At the TPSS level, AlBAs₂ [R3m, no. 160] ((0001) biaxial strain, ε = +1%) shows a volume of 19 Å³ per atom.
At the r²SCAN level, barium zirconium tin oxide (Ba₂ZrSnO₆) [Fm3̄m, no. 225] shows a volume of 14 Å³ per atom.
According to r2SCAN+SOC, intermetallic AgAu₂Al [P6₃/mmc, no. 194] has a volume of 18 Å³ per atom.
At the PET-OMAD-S (machine-learned potential) level, In₃SbSe₂ [Fmmm, no. 69] shows a volume of 25 Å³ per atom.
At the r²SCAN level, intermetallic Zr₄AuIn [P2/m, no. 10] shows a volume of 22 Å³ per atom.
According to PET-OMAD-S (machine-learned potential), TlRbBi2S4 [C2] has a volume of 30 Å³ per atom.
As measured, unstrained SnBa2O4 (I4/mmm) has a volume of 16.17 Å³/atom (diffraction). According to rigid-ion Morse (force field), Ruddlesden-Popper SnBa₂O₄ [I4/mmm, no. 139] ((001) biaxial strain, ε = -0.8%) has a volume of 16 Å³ per atom.
At the SevenNet-0 (machine-learned potential) level, lanthanum chromium silicide (LaCrSi₂) [Cmcm, no. 63] (remark: not the ground state) shows a volume of 19 Å³ per atom.